Computed values

HISS gives Ti3ReAu2 in P4/mmm a total magnetic moment per atom of 0.2 μB/atom.
r²SCAN gives wurtzite-stannite MgCu₂SiSe₄ (uniaxial [010] strain of +2.4%) a ΔE vs. the undeformed cell of 2.641 meV/atom and a stress along the uniaxial loading direction (positive for tension) of 1.612 GPa.
PBEsol+DMFT gives Fe₄TiSi₃ in P4/mmm, no. 123 a largest screened d-shell local moment in the paramagnetic phase of 0.045 μ_B, a largest equal-time local magnetic moment of any d shell of 1.585 μ_B and a quasiparticle mass renormalization of 1.304.
HSE03+SOC gives TiAgZnAl in F4̄3m, no. 216 a calculated energy band gap of 0.0 eV.
Experiment gives RbAgC2 (P4/mmm) a highest zone-centre phonon of 1961 cm⁻¹ (powder, Raman). r²SCAN gives RbAgC₂ in P4/mmm, no. 123 (remark: without LO-TO splitting) a top zone-centre optical mode of 2012 1/cm.
r²SCAN+D3(BJ)-ATM gives K₂OsO₂Br₄ in I4/mmm, no. 139 an average volume per atom of 26 Å^3/atom.
r²SCAN predicts that FeCo₂GaC in P4/mmm, no. 123 has an average volume per atom of 11 Å^3/atom.
GGA-PBEsol predicts that Ti₂AuAg₃ in P4mm, no. 99 has a formation energy per atom of -0.1 eV/atom.
HSE predicts that Gd3AlC in Pm-3m (-3.6% biaxial strain in the (001) plane, other dimensions held) has a calculated energy band gap of 0.0 eV.
In experiments on GdOF (R-3m), the formation enthalpy is -1201 kJ/mol (powder, 298 K, oxide melt drop solution calorimetry). SevenNet-l3i5+D3(BJ) (machine-learned potential) predicts that GdOF in P4/nmm, no. 129 has a formation energy per atom of -3.8 eV/atom.
GGA-PBEsol gives CsHgBrCl₂ in P2₁/m, no. 11 an elastic Debye temperature θD of 80.74 K.
PET-OMat-S (machine-learned potential) gives CsTl₂InCl₆ in R3, no. 146 (remark: without LO-TO splitting) a top zone-centre optical mode of 244 1/cm.
HISS gives CuAl₇ in Cmmm, no. 65 a D(E) averaged from about 0.2 eV below to about 0.2 eV above EF of 0.273 states/eV per atom.
GGA-PBEsol gives CsLiTeCl6 in P312 (at 2 GPa) an average volume per atom of 29 Å^3/atom.
TASK predicts that BeAu2SiTe4 in I-4 (on the lattice of BeAg2SiTe4) has a calculated minimum direct band gap of 0.814 eV.
SG4 predicts that ZrNb4 in C2/m has an average volume per atom of 18 Å^3/atom.
GGA-PBEsol gives high-temperature hexagonal BaAl₂O₄ (remark: without LO-TO splitting) a top zone-centre optical mode of 966 1/cm.
r²SCAN gives Cs5K3S2Se2 in Cm an average electron effective mass of 0.36 m₀.
LDA gives Rb₂LiIrI₆ in P3̄m1, no. 164 (at 4 GPa) an average volume per atom of 29 Å^3/atom.
As measured, ZnTe (P63mc) has a band gap of 2.3 eV (nanostructure, micro-photoluminescence of single nanowires at room temperature). GLLB-SC predicts that hexagonal ZnTe in P6₃mc, no. 186 (+1.2% (0001) biaxial strain) has a calculated minimum direct band gap of 1.940 eV.
HSE gives Ga3BN2P2 in P-4m2 a calculated energy band gap of 1.1 eV.
HISS predicts that CsZn4BiAs2 in P4/mmm (-2% uniaxial strain along [001]) (remark: without LO-TO splitting) has a top zone-centre optical mode of 223 1/cm.
SOGGA gives CaRhNiPb₂ in I4̄m2, no. 119 a formation energy per atom of -0.1 eV/atom.
HSE gives Zr₂Ga in I4/mcm, no. 140 a D(E) averaged from about 0.2 eV below to about 0.2 eV above EF of 0.765 states/eV per atom.
PBEsol+D3(BJ) gives SrAuZn2Ga in Imm2 a formation energy per atom of -0.4 eV/atom.
HSE gives ordered In₀.₁₂₅Ga₀.₅Al₀.₃₇₅Sb in R3m, no. 160 an average electron effective mass of 0.06 m₀.
r²SCAN+D3(BJ) predicts that InSbS₄ in P2/m, no. 10 has a unit cell dimension a of 5.893 Å, a lattice parameter b of 3.663 Å, a cell length c of 6.377 Å, a ρ of 4.401 g/cm³, a mean distance to the closest neighbouring atom of 2.536 Å and an average distance from In to its 6 nearest neighbors of 2.617 Å.
GGA-PBEsol predicts that ZrCoBi in F4̄3m, no. 216 (+2% strain along [110], no Poisson relaxation) has a ΔE vs. the undeformed cell of 5.129 meV/atom and a stress along the uniaxial loading direction (positive for tension) of 4.173 GPa.
PET-OMAD-S (machine-learned potential) predicts that Tl₃InP₂Sb₂ in C2, no. 5 has a modulus of rigidity (Hill average) of 19.00 GPa, a polycrystalline Young's modulus (Hill) of 49.89 GPa, a Hill-averaged Poisson ratio of 0.313, an aggregate compressional wave velocity VP of 3.181 km s⁻¹, a transverse sound velocity vt of the polycrystalline aggregate of 1.661 km s⁻¹ and an elastic Debye temperature θD of 175.8 K.
optB88-vdW gives ordered WSe₁.₅Te₀.₅ in P3m1, no. 156 (+3% (0001) biaxial strain) (remark: without LO-TO splitting) a top zone-centre optical mode of 276 1/cm.
HSE predicts that Pt₅GaP in P4/mmm, no. 123 (uniaxial [110] strain of -4.5%) has an average volume per atom of 15 Å^3/atom.
r²SCAN gives CsZnSbCl₆ in P312, no. 149 a ρ of 2.915 g/cm³, a mean distance to the closest neighbouring atom of 2.611 Å, a unit cell dimension a of 6.688 Å, a cell length c of 7.834 Å and an average Zn-site bond length (6 nearest neighbors) of 2.477 Å.